Q: What does SevenNet-0+D3(BJ) (machine-learned potential) give for rhombohedral Hf3 O15 Pb5 Ti2 (space group R3m) (external pressure of 10 GPa)?
A: The volume per atom is 12.8 Å3/atom.

Q: What does PBEsol give for Fe2MnPd (space group Fm-3m)?
A: The volume per atom is 12.4 Å3/atom.

Q: What does r²SCAN give for tetragonal Ge1 Rh4 Ti1 Zn2 (space group P4/mmm) (P4/mmm ordered phase, 67% dissimilar pairs)?
A: The volume per atom is 13.6 Å3/atom.

Measurements on Li3NbO4 (C2/m) find a volume of 9.48 Å³/atom (300 K, diffraction).
Q: What does r²SCAN give for Li3NbO4 (space group C2/m)?
A: The volume per atom is 9.2 Å3/atom.

Q: What does r²SCAN give for orthorhombic Ga2 O5 Si1 (space group Pnma) (external pressure of 6 GPa)?
A: The volume per atom is 10.9 Å3/atom.

Task: estimate the r²SCAN result for hexagonal La3 Mg3 Ni1 Pd2 (space group P-62m) (under biaxial strain of +1% in the (10-10) plane).
Answer: volume per atom 23.7 Å3/atom

Task: estimate the PBEsol result for monoclinic As2 Bi1 La4 Te1 (space group P2/m).
Answer: volume per atom 31.1 Å3/atom

Task: estimate the HSE06 result for Y4C3 (space group I-43d).
Answer: volume per atom 17.3 Å3/atom

Task: estimate the PBEsol result for In2B2As3Sb (space group Fmm2) (at 1 GPa).
Answer: volume per atom 21.0 Å3/atom

Q: What does r²SCAN give for tetragonal Al1 Ba2 O4 (space group I4/mmm)?
A: The volume per atom is 14.6 Å3/atom.

As measured, unstrained C1 F1 K1 O3 Sr1 (P-6m2) has a volume of 16.07 Å³/atom (293 K, diffraction).
Q: What does WC give for hexagonal C1 F1 K1 O3 Sr1 (space group P-6m2) (under biaxial strain of -3% in the (0001) plane)?
A: The volume per atom is 15.1 Å3/atom.

Task: estimate the r²SCAN result for tetragonal Ag5 Ca4 Sr1 (space group P4/mmm) (under biaxial strain of -0.5% in the (001) plane).
Answer: volume per atom 25.8 Å3/atom

When Cu2CdGeS4 (Pmn21) is measured, the volume is 19.85 Å³/atom (diffraction).
Q: What does PBEsol give for Cu2CdGeS4 (space group Fmm2)?
A: The volume per atom is 19.4 Å3/atom.

Task: estimate the r²SCAN result for orthorhombic Sc1 Y5 Zn6 (space group Immm).
Answer: volume per atom 21.9 Å3/atom

Task: estimate the SevenNet-l3i5 (machine-learned potential) result for hexagonal Cu2 In3 Ti3 (space group P-62m) (under biaxial strain of -0.8% in the (0001) plane).
Answer: volume per atom 17.7 Å3/atom

Q: What does SevenNet-l3i5 (machine-learned potential) give for tetragonal Ba1 N2 Y2 (space group I4/mmm)?
A: The volume per atom is 22.3 Å3/atom.